SnTe (P63/mmc) | PET-OMat-S (machine-learned potential) | average volume per atom: 33.5 Å³ per atom; vs experimental value: SnTe (Fm-3m): volume = 31.45 Å³/atom (diffraction)
monoclinic YIn₂GaN₄ (Pm) | r2SCAN0 | calculated direct gap E_g,dir: 2.680 eV
monoclinic RbSnInBr₄Cl₂ (C2) | optPBE-vdW | formation energy: -1.36 eV/atom
tetragonal VTi₃C₂N₂ (P4/mmm) | SevenNet-0 (machine-learned potential) | Hill-averaged shear modulus G_H: 146.6 GPa | E_Hill: 377.9 GPa | C11: 569.7 GPa | C12: 176.4 GPa | C13: 163.8 GPa | C33: 543.4 GPa
monoclinic K₂WO₂F₄ (C2/m) | DFT (r2SCAN) | mean interatomic distance between potassium and its 12 nearest neighbouring atoms: 2.940 Å
cubic BaSrFeTaO₆ (F4̄3m) | DFT (r2SCAN) (remark: not the ground state; doubtful) | electron effective mass: 0.76 m_0
trigonal BaBiSbO₆ (P312) | MS-PBEl | electron effective mass: 0.53 m_0
orthorhombic Cs₂CdSe₂ (Ibam) | DFT (PBEsol) | static ε_r: 9.3
anduoite (RuAs₂), +2% uniaxial strain parallel to [001] | PET-OMat-S+D3(BJ) (machine-learned potential) | average volume per atom: 16.9 Å³ per atom; vs experimental value: unstrained RuAs2 (Pnnm): volume = 16.61 Å³/atom (diffraction)
monoclinic SnMoS₄ (Cm) | rVV10 | N(E) within ~0.2 eV of E_F: 0.353 states/eV per atom | Hill-averaged shear modulus G_H: 17.69 GPa | E_Hill: 45.68 GPa | Poisson's ratio (Hill): 0.291
rhombohedral CsScSe₂ (R3m) | DFT (LDA) | hole effective mass (harmonic mean over directions): 0.427 m_0
trigonal KAg₃Se₂ (P3̄m1) | r2SCAN50 | calculated band gap: 4.64 eV; vs experimental value: KAg3Se2 (C2/m): optical gap = 1.0 eV (roughly, an indirect gap, at an unstated temperature, by UV–vis spectroscopy)
tetragonal Mo₃Cu₂Al (P4/mmm) | PET-OMat-S (machine-learned potential) | lowest Γ-point phonon frequency excluding acoustic modes (imaginary reported as negative): 82.57 cm⁻¹
antiperovskite Ca₃NSb, at 4.5 gigapascals | DFT (PBEsol) | average volume per atom: 20.8 Å³ per atom; vs experimental value: Ca3NSb (Pm-3m) at ambient pressure: volume = 22.87 Å³/atom (diffraction)
tetragonal V₇Pt (I4/mmm) | DFT (PBEsol) | lowest Γ-point phonon frequency excluding acoustic modes (imaginary reported as negative): 143.0 cm⁻¹
tetragonal HfZr₅Rh₄Cu₂ (I4mm) | DFT (PBEsol) | lowest Γ-point phonon frequency excluding acoustic modes (imaginary reported as negative): 47.12 cm⁻¹
orthorhombic TiNb₃B₄ (Pmm2) | DFT (r2SCAN) | N(E) within ~0.2 eV of E_F: 0.264 states/eV per atom
L12 Pt₃In (Pm3̄m), +1.2% uniaxial strain parallel to [001] | hybrid DFT (HSE06) | calculated band gap: 0.00 eV; vs experimental value: unstrained Pt3In (Cu3Au type, Pm-3m): band gap = 0 eV (a metal, no gap)
orthorhombic Y₂Ni₄Ge₂SbAs (Amm2) | DFT (PBEsol) | mean interatomic distance between antimony and its 5 nearest neighbouring atoms: 2.524 Å
tetragonal LaTi₂Ir₃ (P4/mmm) | DFT (LDA) (remark: doubtful: it includes the strain energy of another functional's geometry) | formation energy: -0.73 eV/atom
Mg3Sc4Rh (P4/mmm) | SevenNet-l3i5 (machine-learned potential) | K_0: 50 GPa
orthorhombic Zr₂TiPt₃GeSi₂ (Imm2), shear strain of +2.25% between the [010] and [001] directions | hybrid DFT (HSE06) | calculated direct gap E_g,dir: 1.871 eV
SrCaI4 (P2/m), +1% biaxial strain in the (100) plane | SevenNet-0+D3(BJ) (machine-learned potential) | strain energy: 0.713 meV/atom | mean in-plane stress σ_∥ (positive = tensile): 0.273 GPa
MnP-type NiSi (Pnma), +1.5% uniaxial strain along [010] | rev-vdW-DF2 | N(E) within ~0.2 eV of E_F: 0.267 states/eV per atom | strain energy: 1.015 meV/atom | stress along the uniaxial loading direction (positive for tension): 2.038 GPa